DFT results

compound; symmetry; system; theory; remark; result; observed
CsGaS₂-mC16(001); No. 15; 8.3 Å thick; PBEsol+D3; -; valence band maximum below the vacuum level 4.97 eV; -
HfO₂(100); No. 29; 7.8 Å thick; HSE06@PBE; -; calculated minimum direct energy gap 5.944 eV; bulk HfO2 (monoclinic, P21/c): smallest direct gap = 5.61 eV (powder, 300 K, diffuse reflectance)
stage-1 LiC₆; -; -; rSCAN; doubtful: it includes the strain energy of another functional's geometry; formation energy per atom -0.12 eV per atom; -
HfP(001); No. 225; 15.7 Å thick; GGA-PBEsol; -; DOS within ~0.2 eV of E_F 0.399 states/eV per atom; -
ordered NaBr₀.₂₅Cl₀.₇₅; No. 221; -; GGA-PBEsol; -; "largest normal-mode wavenumber at the simulation cell's Brillouin-zone center 196.6 cm-1; NaCl–NaBr mixing energy (Fm3̄m endmembers as reference) 9.266 meV atom⁻¹"; -
HfTiN2Br2; P21/m; -; PBE+D3(BJ); doubtful; direction-averaged hole mass m_h (harmonic mean) 0.465 mₑ; -
Bi₂S₃; No. 12; -; GLLB-SC; -; direction-averaged hole mass m_h (harmonic mean) 1.559 mₑ; -
alpha-Li₂O; -; Na at the Li position, 1 of 16 replaced; GGA-PBEsol; -; "lattice parameter a 4.669 Å; avg. dopant–NN distance (4 neighbors) 2.128 Å; per-atom volume change ΔV/V_0 5.564 %"; -
orthorhombic CsPbBr3; Pnma; (010) surface, 9.1 Å film; PBE+D3(BJ); -; E_vac − E_CBM 2.51 eV; -
K₂NaAlAsP; No. 46; -; GGA-PBE; -; volume per atom 26.9 Å³ per atom; -
Pb2SeTe; P-1; (001) surface, 21.8 Å film; r²SCAN; -; valence band maximum below the vacuum level 4.22 eV; -
BaB6; R-3m; neutral B vacancy, under +3% of biaxial strain in the (111) plane, 28-atom cell; revPBE; doubtful; "total spin moment m_s of the cell 0.185 μ_B; largest on-site spin moment 0.068 μ_B"; -
chalcopyrite NaPN2; I-42d; -; LDA; -; formation energy per atom -1.11 eV per atom; -
cubic diamond (C); -; (110) facet, H-passivated thin film, t = 5.0 Å; GGA-PBE; -; E_vac − E_CBM 1.18 eV; -
L11 PtAg(112̄0); No. 166; 5.6 Å thick; GGA-PBE; doubtful: it includes the strain energy of another functional's geometry; surface energy γ 1.67 J m-2; -
PtNiSi; I-4m2; -; GGA-PBEsol; -; formation energy per atom -0.63 eV per atom; -